Computed values

| Crystal | Symmetry | Case | experiment | Method | Remark | Result |
|---|---|---|---|---|---|---|
| GaGeAs | Imm2 | - | - | hybrid DFT (HSE06) | - | calculated band-gap energy 1.12 eV |
| V$_{4}$O$_{5}$(PO$_{4}$)$_{2}$ | P1 | - | - | r2SCAN+U | - | heat of formation -2.48 eV per atom |
| CaLaCrTiO$_{6}$ | Pc | - | - | DFT (r2SCAN) | - | net spin moment 0.00 μ_B/atom |
| O3-NaScO2 | R-3m | - | - | DFT (r2SCAN) | - | crystal density 3.56 g cm⁻³; energy relative to competing phases -195 meV per atom; cohesive energy 5.81 eV per atom |
| ordered Mg$_{0.25}$Zn$_{0.75}$O | I4/mmm | - | Mg0.25Zn0.75O (alloy, wurtzite, P63mc): band gap = 3.8 eV (film, 300 K, optical absorption) | hybrid DFT (HSE06) | - | calculated band-gap energy 3.15 eV |
| Mn$_{3}$Fe (100) surface | Pmmm | - | - | DFT (r2SCAN) | - | surface energy σ 1.79 J/m^2 |
| Ba$_{2}$Ti$_{3}$O$_{8}$ | C2/m | - | - | r2SCAN+U | - | heat of formation -3.33 eV per atom |
| Sr$_{3}$Sc$_{4}$O$_{9}$ | R32 | - | - | r2SCAN+rVV10 | - | calculated band-gap energy 4.02 eV |
| ReMnIr$_{6}$ | P4/mmm | - | - | DFT (r2SCAN) | - | volume 14.2 Å³ per atom |
| HfNi$_{4}$P$_{2}$ | P4$_{2}$/mnm | - | - | DFT (r2SCAN) | - | heat of formation -0.80 eV per atom |
| Ag$_{2}$BeSnS$_{4}$ | I$\bar{4}$2m | - | - | G0W0 from r2SCAN (with r2SCAN's spin-orbit coupling added) | - | calculated ΔE$_{g}$ (direct minus fundamental, SOC-corrected G0W0) 0.00 eV |
| LiPrS2 | R-3m | - | - | DFT (r2SCAN) | - | G 23 GPa; Young's modulus E 60 GPa |
| LaAg$_{2}$GaGe (112) surface | P4/nmm | - | - | DFT (r2SCAN) | - | surface energy σ 0.99 J/m^2 |
| Fe$_{5}$Ni$_{2}$ | R$\bar{3}$m | - | - | DFT (r2SCAN) | - | crystal density 8.12 g cm⁻³; energy relative to competing phases 38 meV per atom; cohesive energy 4.70 eV per atom; DOS at E$_{F}$ 0.76 per eV per atom |
| Th$_{3}$Sn$_{2}$N$_{2}$ (40$\bar{1}$) surface | C2/m | - | - | r2SCAN+rVV10 | - | workfunction 3.78 eV |
| Li$_{2}$B$_{2}$Se$_{5}$ | C2/c | start: r²SCAN | - | G0W0 from r2SCAN | - | G0W0-corrected r2SCAN minimum direct band gap 3.15 eV; energy difference between the lowest direct and fundamental quasiparticle gaps (G₀W₀, r²SCAN starting point) 0.22 eV |
| FeAl$_{2}$O$_{4}$ | I4$_{1}$/amd | - | FeAl2O4 (Fd-3m): bulk modulus = 211 GPa | r2SCAN+U | - | K$_{0}$ 206 GPa |
| BiMnVO$_{5}$ | P2$_{1}$/c | - | - | r2SCAN+U | - | G 35 GPa; Young's modulus E 90 GPa |
| Nb$_{3}$AlC$_{2}$ | P6$_{3}$/mmc | - | - | r2SCAN, at 300 K with vibrations | - | phonon-corrected volume V at room temperature from the r2SCAN meta-GGA 13.55 Å³ per atom |
| orthorhombic SrNbO$_{3}$ (121) surface | - | - | - | DFT (r2SCAN) | - | surface energy σ 1.47 J/m^2 |
| DyPtAl | Pnma | - | - | DFT (r2SCAN) | - | G 40 GPa; Young's modulus E 107 GPa |
| Sr$_{2}$CuO$_{3}$ | Immm | double counting: following, bands: pbesol, kelvin: 600 | Sr2CuO3 (Immm): optical gap = 1.5 eV (roughly, the absorption edge, at an unstated temperature) | PBEsol+DMFT at 600 K with no U on the anions, paramagnetic | - | calculated paramagnetic-phase band gap from dynamical mean-field theory 0.0 eV; DMFT mass renormalization 1.02; coefficient of the T-linear electronic heat capacity per formula unit in DMFT 1.7 mJ/(mol K²); maximum persistent local moment μ$_{loc}$ (one Cartesian component, paramagnetic DMFT) 0.02 μB; largest DMFT instantaneous local moment m$_{inst}$ along the spin quantisation axis 0.54 μB |
| stannite-type ZnCu₂GeS₄ | - | (001) slab | - | DFT (r2SCAN) | - | ionization potential (IP) 4.92 eV |
| Na5GaGe2 | P21/m | - | - | hybrid DFT (HSE06) | - | calculated smallest direct gap 0.99 eV; bandgap calculated with spin–orbit coupling (SOC) 0.39 eV |
| CsLiSO$_{3}$·2H$_{2}$O (20$\bar{1}$) surface | Cm | - | - | r2SCAN+rVV10 | - | surface energy σ 0.44 J/m^2 |
| CdAsP | I2$_{1}$2$_{1}$2$_{1}$ | - | - | DFT (r2SCAN) | the crystal is unstable | exothermicity of the O$_{2}$ uptake reaction 6.44 eV per molecule |
| La$_{3}$SiTe$_{2}$ (103) surface | Fddd | - | - | r2SCAN+rVV10 | - | surface energy σ 0.69 J/m^2 |
| CaNi$_{2}$SiP | I4mm | - | - | derived from VASP (r2SCAN) and from the RPA on formation and cohesion (on r2SCAN's orbitals) | - | RPA correction to the DFT formation energy 0.113 eV per atom |
| Ca$_{3}$As$_{2}$P | P$\bar{6}$2m | - | - | DFT (r2SCAN) | - | volume 25.5 Å³ per atom |
| Fe$_{13}$Ge$_{2}$ | P$\bar{1}$ | - | - | DFT (r2SCAN) | - | net spin moment 2.23 μ_B/atom |
| SiAs4Se8 | P-4 | scheme: MBD, parts: layers | - | HSE06 without dispersion (on r2SCAN+rVV10's structures) | - | exfoliation energy (HSE06, no vdW correction) -1.2 meV/Å^2 |
| tetragonal Na$_{3}$PS$_{4}$ | P$\bar{4}$2$_{1}$c | - | volume = 21.44 Å³/atom (300 K, diffraction) | r2SCAN+rVV10 | - | volume 20.8 Å³ per atom |